{"compound": "Rh-Co compound RhCo", "space_group": "R-3m, No. 166", "system": "(11-20) surface, d_slab = 4.0 Å", "method": "PBE", "surface energy [J m-2]": 2.23}
{"compound": "AlAs (aluminium arsenide)", "experiment": "bulk modulus = 77 GPa (zincblende)", "method": "PET-OMat-S+D3(BJ) (machine-learned potential)", "bulk modulus B [GPa]": 73}
{"compound": "Al4P2S3", "space_group": "P-6m2, No. 187", "method": "PBE", "remark": "without LO-TO splitting", "maximum zone-center phonon frequency (no LO-TO splitting) [cm-1]": 406}
{"compound": "Zr3S2Se4", "space_group": "R3, No. 146", "system": "As at the S position (site 2 of 2), 1/8 substitution", "method": "r2SCAN+D3(BJ)-ATM", "remark": "doubtful", "substitution energy [eV]": 2.76}
{"compound": "sodium palladium carbide Na2PdC2", "space_group": "P-3m1, No. 164", "system": "at a (0001) biaxial strain of -1.2%, indices referred to the ordered structure's axes", "experiment": "unstrained Na2PdC2 (P-3m1): a = 4.464 Å (powder diffraction)", "method": "PBEsol", "unit cell dimension a [Å]": 4.405, "cell length c [Å]": 5.225}
{"compound": "hexagonal trisodium antimonide (0001)", "system": "d_slab = 14.3 Å", "experiment": "Na3Sb (hexagonal, P63/mmc): electron affinity = 2.5 eV (n-type)", "method": "SCAN", "E_vac − E_CBM [eV]": 1.93}
{"compound": "rhombohedral diantimony triselenide", "space_group": "R-3m, No. 166", "system": "atomically thin sheet, 3-layer slab", "experiment": "Sb2Se3 (Pnma): electron affinity = 4.15 eV", "method": "PBE+D3(BJ)", "E_vac − E_CBM [eV]": 4.92}
{"compound": "A7 elemental antimony", "system": "neutral interstitial H atom, 32-atom supercell, elemental reference states", "method": "PBE+D3(BJ)", "remark": "doubtful: it includes the strain energy of another functional's geometry", "E_form [eV]": 1.12}
{"compound": "geversite (platinum diantimonide)", "method": "r2SCAN", "electronic DOS in a window of about ±0.4 eV centered on the Fermi energy [states/eV per atom]": 0.154}
{"compound": "ordered In0.5Ga0.5Se", "space_group": "P-3m1, No. 164", "system": "atomically thin sheet, 1 layer thick", "method": "LDA", "calculated smallest valence-to-conduction band gap at the same k-point [eV]": 1.484}
{"compound": "Pb2SnS2Te", "space_group": "I4mm, No. 107", "method": "PBE", "unit cell dimension a [Å]": 4.282, "cell length c [Å]": 20.18, "mass density [g/cm^3]": 6.508, "average distance from each atom to its closest neighbor [Å]": 2.855, "mean nearest-neighbour (NN) distance of tellurium for a coordination number of 5 [Å]": 3.195}
{"compound": "Co-Cu-Al compound CoCuAl2", "space_group": "P4/mmm, No. 123", "system": "(110) surface, d_slab = 10.2 Å", "method": "vdW-DF-cx", "E_vac − E_F [eV]": 4.84}
{"compound": "RbMgBO3", "space_group": "P6_3/mmc, No. 194", "system": "Ge at the B position, 1/6 substitution", "method": "PBEsol+D3", "remark": "doubtful: it includes the strain energy of another functional's geometry", "substitution energy [eV]": 4.38}
{"compound": "ordered In0.75Al0.25P0.5As0.5", "space_group": "Pmm2, No. 25", "method": "r2SCAN", "unit cell dimension a [Å]": 4.155, "lattice parameter b [Å]": 8.352, "cell length c [Å]": 5.892}
{"compound": "palladium nickel silicide PdNiSi2", "space_group": "Pmc2_1, No. 26", "method": "LDA", "electronic DOS in a window of about ±0.4 eV centered on the Fermi energy [states/eV per atom]": 0.286}
{"compound": "CoCu2", "space_group": "I4/mmm", "system": "(100) surface, 6.1 Å film", "method": "PBEsol", "net magnetic moment μ [μB per atom]": 0.55}
{"compound": "rutile vanadium(IV) oxide (100)", "space_group": "P4_2/mnm, No. 136", "system": "d_slab = 6.8 Å", "method": "PBE", "remark": "doubtful: it includes the strain energy of another functional's geometry", "surface energy [J m-2]": 0.67}
{"compound": "Pd-Ag compound PdAg2", "system": "(001) thin film, approx. thickness: 9 Å, orientation: {110} (parent cubic basis)", "method": "RPBE", "E_vac − E_F [eV]": 3.82}
{"compound": "CdZn3O4", "space_group": "P3m1", "system": "(11-20) surface, 6.7 Å film", "method": "PBE", "E_vac − E_CBM [eV]": 4.80}
{"compound": "BeGeAs2 (11-20)", "space_group": "R3m, No. 160", "system": "d_slab = 7.6 Å", "method": "r2SCAN", "E_vac − E_CBM [eV]": 4.78}
{"compound": "Pb-Bi compound PbBi", "space_group": "P4/mmm, No. 123", "system": "(110) surface, d_slab = 7.5 Å", "method": "PBE", "remark": "doubtful: the k-mesh, or the interpolation on it, may be too coarse", "electronic DOS in a window of about ±0.2 eV centered on the Fermi energy [states/eV per atom]": 0.572}
{"compound": "ordered Zr0.5Ti0.5Si", "space_group": "P2_1/m, No. 11", "method": "PBEsol", "enthalpy of formation [eV per atom]": -0.91}
{"compound": "ordered In0.25Ga0.25Al0.5P", "space_group": "Pm, No. 6", "system": "neutral P-on-Ga antisite, 32-atom host supercell", "method": "PBEsol", "mean radial displacement of the defect's first coordination shell (positive outward) [Å]": 0.028, "greatest distance moved by any host atom [Å]": 0.086}
{"compound": "In2HfSiO7", "space_group": "Cm, No. 8", "method": "PBEsol", "effective mass of electrons [mₑ]": 0.41}
{"compound": "titanium vanadium silicide TiV4Si3", "space_group": "I4/mcm, No. 140", "system": "(101) surface, d_slab = 6.3 Å", "method": "LDA", "remark": "doubtful: it includes the strain energy of another functional's geometry", "surface energy [J m-2]": 2.49}
{"compound": "SnSSe", "system": "neutral Sn vacancy in a sheet, under +2.4% of biaxial strain in its plane, 36-atom cell", "method": "PBEsol", "z_max − z_min of the atomic positions [Å]": 4.567, "mean radial displacement of the defect's first coordination shell (positive outward) [Å]": -0.148, "greatest distance moved by any host atom [Å]": 2.475}
{"compound": "M'-yttrium orthotantalate", "system": "neutral interstitial H atom, 24-atom host supercell", "method": "PBE", "greatest distance moved by any host atom [Å]": 0.238}
{"compound": "Al2AsPO8", "space_group": "I-4, No. 82", "system": "neutral missing Al atom, 24-atom supercell, elemental reference states", "method": "AM05", "remark": "doubtful: it includes the strain energy of another functional's geometry", "E_form [eV]": 12.77}
{"compound": "ordered Ba2.5Ca0.5NSb", "space_group": "I4/mmm, No. 139", "method": "MACE-MPA-0+D3(BJ) (machine-learned potential)", "remark": "doubtful: the cell and its end members may not have kept one structure", "alloy formation enthalpy from the Pm-3m parent compounds Ca3NSb and Ba3NSb [meV per atom]": 36.59}
{"compound": "Ba3ZrTiSnO9", "space_group": "Amm2", "method": "LDA", "calculated band gap [eV]": 2.49}
{"compound": "ordered W0.5Mo0.5SSe", "space_group": "P3m1, No. 156", "system": "neutral W-on-Se antisite (next to 3 Mo), 24-atom host supercell", "method": "rev-vdW-DF2", "net spin magnetisation per cell [μB]": 2.001, "maximum atom-resolved spin moment [μB]": 1.158}
{"compound": "ordered Zn0.75Cd0.25Se", "space_group": "I-42m, No. 121", "method": "PBE+D3(BJ)", "mass density [g/cm^3]": 5.832, "average distance from each atom to its closest neighbor [Å]": 2.526, "unit cell dimension a [Å]": 5.974, "cell length c [Å]": 9.966, "mean nearest-neighbour (NN) distance of zinc for a coordination number of 4 [Å]": 2.543, "mean nearest-neighbour (NN) distance of cadmium for a coordination number of 4 [Å]": 2.668}